Computed values

1. C1 Hf1 N5 Nb5 (space group #156): r²SCAN lattice constant a 3.159 Å, lattice constant c 15.29 Å, density 9.110 g/cm³, mean distance to the nearest neighbour 2.194 Å, shortest distance from Hf to its first shell of neighbours 2.185 Å, longest distance from Hf to its first shell of neighbours 2.231 Å
2. monoclinic indium(II) selenide (space group #12): PET-OMAD-S+D3(BJ) (machine-learned potential) bulk modulus 49 GPa; vs experiment: bulk modulus 44 GPa (equation-of-state fit)
3. Al2 As1 Ga2 P2 Sb1 (space group #8), under biaxial strain of -0.5% in the (100) plane: PBEsol longest distance from As to its first shell of neighbours 2.475 Å, strain normal to the (100) plane 0.256 %
4. O14 Sb3 V2 Y3 (space group #5): r²SCAN largest spin moment on one atom 2.650 μB
5. Al2 Nb1 Ni1 (space group #119), -1% [100] uniaxial strain: PBEsol density of states within about 0.2 eV of the Fermi level 0.863 states/eV per atom, mean Fermi velocity 2.876 10⁵ m/s
6. Al1 Eu2 P3 Sr1 (space group #64): PBE+U lattice constant a 18.62 Å, lattice constant b 6.420 Å, lattice constant c 12.35 Å
7. Ge1 Hf1 O8 Zr2 (space group #115): PET-OMat-S (machine-learned potential) volume 11.3 Å³ per atom
8. Ga1 In1 Se3 (space group #167), fixed InAlSe3 cell: PW91 calculated band gap 0.00 eV
9. PdSb (palladium monoantimonide) (space group #216): WC (remark: doubtful: it includes the strain energy of another functional's geometry) energy relative to the P63/mmc structure 465.6 meV/atom
10. Ga1 In2 O6 Sc1 (space group #146): SevenNet-l3i5 (machine-learned potential) volume 12.0 Å³ per atom
11. Ti5 Zr1 (space group #187), +3% [11-20] uniaxial strain: EAM (force field) volume 18.9 Å³ per atom
12. MoNbS4 (space group P-6m2), +2.4% biaxial strain in the (0001) plane: rev-vdW-DF2 volume 19.5 Å³ per atom